| Compound | Symmetry | Case | Method | Remark | Result | lab value |
|---|---|---|---|---|---|---|
| Ba3Sr2N2S2 | Cm | - | DFT (PBEsol) | - | electron effective mass m* 0.33 m0 | - |
| Mg2Al2S2Se3 | P-3m1 | uniaxial strain ∥ [1-100]: -1.5% | rVV10 | - | calculated electronic band gap 1.09 eV | - |
| CuAl3P2Se2 | P-4m2 | - | DFT (PBEsol) | - | elastic stiffness constant C13 63.82 GPa; elastic stiffness constant C33 109.9 GPa; elastic stiffness constant C44 45.79 GPa; polycrystalline Poisson's ratio ν (Hill average) 0.306; polycrystalline longitudinal sound velocity 5.938 km s⁻¹; polycrystalline shear wave velocity 3.139 km s⁻¹ | - |
| ordered Cd0.2Mg0.8S0.8Se0.2 | I-4m2 | - | r2SCAN+D4 | - | V/N 23.7 Å³/atom | - |
| KNa2PO3S | Cm | -1% biaxial strain in the (001) plane | HSE06 hybrid DFT | - | calculated minimum direct energy gap 5.750 eV | - |
| Y4Ga2N | I4/mmm | - | DFT (PBEsol) | - | bulk modulus B0 78 GPa | - |
| TiCu2Al | P63/mmc | - | PBEsol+SOC | - | electronic density of states near the Fermi level (within about 0.2 eV) 0.441 states/eV per atom | - |
| ZrSi3C4 | Amm2 | - | DFT (PBEsol) | - | polycrystalline shear wave velocity 4.594 km s⁻¹; Debye temperature from elastic constants 672.8 K | - |
| Sr2CaInN | P4/mmm | - | HSE12s | - | electronic density of states near the Fermi level (within about 0.2 eV) 0.719 states/eV per atom; Voigt–Reuss–Hill shear modulus 28.99 GPa; Young's modulus (Voigt–Reuss–Hill average) 71.15 GPa; elastic stiffness constant C11 67.10 GPa; elastic stiffness constant C12 29.38 GPa; elastic stiffness constant C13 29.31 GPa | - |
| Mg2CuGaSe4 | I-42m | - | PET-OMat-S (machine-learned potential) | - | V/N 24.7 Å³/atom | - |
| Ba3Au2Zn2As4 | P-3m1 | - | BEEF-vdW | - | V/N 27.5 Å³/atom | - |
| Ruddlesden-Popper Ba2SnO4 | I4/mmm | uniaxial strain ∥ [110]: +1% | DFT (PBEsol) | - | V/N 16.3 Å³/atom | unstrained Ba2SnO4 (I4/mmm): volume = 16.17 Å³/atom (diffraction) |
| HfZr2Au | P4/mmm | - | RPA@r2SCAN | - | formation energy from the elements -0.32 eV per atom | - |
| RbCa2Cl5 | Immm | - | r2SCAN meta-GGA | without LO-TO splitting | maximum zone-center phonon frequency (no LO-TO splitting) 256 cm^-1 | - |
| ZrPt8 | I4/mmm | - | r2SCAN meta-GGA | - | V/N 15.7 Å³/atom | - |
| ordered KIn0.5Ga0.5H2 | Amm2 | - | DFT (PBEsol) | - | polycrystalline shear wave velocity 1.951 km s⁻¹; Debye temperature from elastic constants 240.5 K | - |
| 3R-MoSe2 | R3m | +0.75% uniaxial strain along [11-20] | PET-OMAD-S+D3(BJ) (machine-learned potential) | without LO-TO splitting | maximum zone-center phonon frequency (no LO-TO splitting) 353 cm^-1 | MoSe2 (2H, P63/mmc): highest zone-centre phonon = 353 cm⁻¹ (few layers, film, 2 layers, 300 K, confocal Raman) |
| LuSc3Zn2In2 | I4mm | - | HSE06 hybrid DFT | - | bulk modulus B0 72 GPa | - |
| Zr2N2O | I4/mmm | - | r2SCAN meta-GGA | - | low-frequency dielectric constant 14.1 | - |
| MgIn2SnAs4 | I-42m | - | HSE06 hybrid DFT | - | unit cell dimension a 6.101 Å; c 12.07 Å; ρ 4.971 g/cm3; ⟨dNN⟩ 2.625 Å; shortest center-to-vertex distance in the Sn coordination polyhedron 2.617 Å; maximum distance from Sn to its first-shell neighbors 2.617 Å | - |
| ordered AlP0.6As0.4 | Cm | - | r2SCAN meta-GGA | - | lowest zone-centre optic mode frequency (negative when imaginary) 95.70 cm^-1 | - |
| Zn2STe | P3m1 | - | SCAN | - | directionally averaged hole effective mass (harmonic mean) 0.280 m0 | - |
| InGaSe2 | P3m1 | - | PBEsol+D3(BJ) | - | V/N 25.0 Å³/atom | - |
| HfRuIrSi2 | I-4m2 | - | HISS | - | elastic stiffness constant C33 424.8 GPa; elastic stiffness constant C44 99.30 GPa; polycrystalline Poisson's ratio ν (Hill average) 0.283; polycrystalline longitudinal sound velocity 5.846 km s⁻¹; polycrystalline shear wave velocity 3.213 km s⁻¹; Debye temperature from elastic constants 431.8 K | - |
| Zr2N | R-3m | - | HSE06 hybrid DFT | - | lowest zone-centre optic mode frequency (negative when imaginary) 162.8 cm^-1 | - |
| AgNb3O8 | C2/c | - | HSE06 hybrid DFT | - | calculated minimum direct energy gap 3.514 eV | - |
| RbCuTe | P-6m2 | - | DFT (PBEsol) | - | elastic stiffness constant C13 10.57 GPa; elastic stiffness constant C33 41.12 GPa; elastic stiffness constant C44 13.22 GPa; polycrystalline Poisson's ratio ν (Hill average) 0.250; polycrystalline longitudinal sound velocity 3.379 km s⁻¹; polycrystalline shear wave velocity 1.950 km s⁻¹ | - |
| ErSBr | Pmmn | - | r2SCAN-L | - | net spin moment 1.00 μB per atom | - |
| LaPtSi | I41md | - | r2SCAN meta-GGA | - | V/N 22.2 Å³/atom | - |
| TaWMo2C4 | P3m1 | - | r2SCAN meta-GGA | - | unit cell dimension a 2.941 Å; c 11.35 Å; ρ 11.81 g/cm3; ⟨dNN⟩ 2.196 Å | - |
| NaLiCd3O4 | Cm | - | MACE-MPA-0 (machine-learned potential) | - | formation energy from the elements -1.32 eV per atom | - |
| Zn3Si | Pmm2 | - | DFT (PBEsol) | - | electronic density of states near the Fermi level (within about 0.2 eV) 0.297 states/eV per atom; ⟨vF⟩ 11.90 10⁵ m/s | - |